1. As1 F6 Na1 (R3): r²SCAN electronic contribution to the dielectric constant 1.75, frequency of the softest optical mode at the Brillouin-zone center 79 cm^-1, frequency of the highest optical mode at the Γ point (LO–TO splitting included) 732 cm^-1
2. S6 Ti2 Zr1 (C2/m): r²SCAN electronic contribution to the dielectric constant 12.25
3. double perovskite Ba2LuBiO6: r²SCAN electronic contribution to the dielectric constant 4.57, frequency of the softest optical mode at the Brillouin-zone center -86 cm^-1, frequency of the highest optical mode at the Γ point (LO–TO splitting included) 706 cm^-1
4. C3 Ca3 Co1 N3 (P63/m): r²SCAN electronic contribution to the dielectric constant 5.79, frequency of the softest optical mode at the Brillouin-zone center 58 cm^-1, frequency of the highest optical mode at the Γ point (LO–TO splitting included) 1799 cm^-1
5. Ba1 Hg1 O2 (R-3m): r²SCAN electronic contribution to the dielectric constant 3.43, frequency of the softest optical mode at the Brillouin-zone center 77 cm^-1, frequency of the highest optical mode at the Γ point (LO–TO splitting included) 706 cm^-1
6. F16 Pb2 Sn4 Zr1 (C2/c): r²SCAN electronic contribution to the dielectric constant 3.22
7. Lu1 Na5 O16 W4 (C2/m): r²SCAN electronic contribution to the dielectric constant 2.86, frequency of the softest optical mode at the Brillouin-zone center 31 cm^-1, frequency of the highest optical mode at the Γ point (LO–TO splitting included) 990 cm^-1
8. SnO2 (C2/m): r²SCAN electronic contribution to the dielectric constant 3.90; vs measured: SnO2 (P42/mnm): electronic permittivity 4.05 (average over crystal directions)
9. Ba2 O5 W1 (Pnma): r²SCAN electronic contribution to the dielectric constant 4.22, frequency of the softest optical mode at the Brillouin-zone center 34 cm^-1, frequency of the highest optical mode at the Γ point (LO–TO splitting included) 846 cm^-1, mean polar phonon frequency 35 cm^-1
10. CaGeN2 (I-42d): r²SCAN electronic contribution to the dielectric constant 5.19, frequency of the softest optical mode at the Brillouin-zone center 145 cm^-1, frequency of the highest optical mode at the Γ point (LO–TO splitting included) 822 cm^-1
11. rutile MgF2 (P42/mnm): r²SCAN electronic contribution to the dielectric constant 1.95; vs measured: electronic permittivity 1.9 (rutile)
12. ζ-V2O5 (C2/m): r²SCAN electronic contribution to the dielectric constant 5.11; vs measured: V2O5 (Pmmn): electronic permittivity 4
13. Na2NiP2 (Cmcm): r²SCAN electronic contribution to the dielectric constant 14.69
14. C4 O7 Zr2 (Cmmm): r²SCAN electronic contribution to the dielectric constant 3.39
15. scheelite-type KReO4: r²SCAN electronic contribution to the dielectric constant 2.64, lowest optical phonon frequency 56 cm^-1, frequency of the highest optical mode at the Γ point (LO–TO splitting included) 998 cm^-1, width of the negative-permittivity region between 770 and 1250 cm⁻¹ 45 cm^-1
16. NaNO3 (R32): r²SCAN electronic contribution to the dielectric constant 2.18, frequency of the softest optical mode at the Brillouin-zone center 32 cm^-1, frequency of the highest optical mode at the Γ point (LO–TO splitting included) 1483 cm^-1, mean polar phonon frequency 40 cm^-1
17. Cs1 Na1 P2 Pd1 (Cmcm): r²SCAN electronic contribution to the dielectric constant 7.53
18. Li1 Nb1 Pt1 Zn1 (F-43m): r²SCAN electronic contribution to the dielectric constant 24.63, frequency of the softest optical mode at the Brillouin-zone center 174 cm^-1, frequency of the highest optical mode at the Γ point (LO–TO splitting included) 417 cm^-1
19. Ba1 H6 Na1 Rh1 (F-43m): r²SCAN electronic contribution to the dielectric constant 3.55, frequency of the softest optical mode at the Brillouin-zone center 106 cm^-1, frequency of the highest optical mode at the Γ point (LO–TO splitting included) 1900 cm^-1
20. KNaSiF6 (P312): r²SCAN electronic contribution to the dielectric constant 1.72, lowest optical phonon frequency 38 cm^-1, frequency of the highest optical mode at the Γ point (LO–TO splitting included) 801 cm^-1
21. bismoclite (BiOCl) (P4/nmm): HSE electronic contribution to the dielectric constant 4.91, frequency of the softest optical mode at the Brillouin-zone center 62 cm^-1, frequency of the highest optical mode at the Γ point (LO–TO splitting included) 554 cm^-1
22. Cs1 Hf2 Li1 S5 (C2/m): r²SCAN electronic contribution to the dielectric constant 5.47
23. Ca1 Cs2 F4 (I4/mmm): r²SCAN electronic contribution to the dielectric constant 2.26
24. Br2 Rb1 (I4/mmm): r²SCAN electronic contribution to the dielectric constant 3.79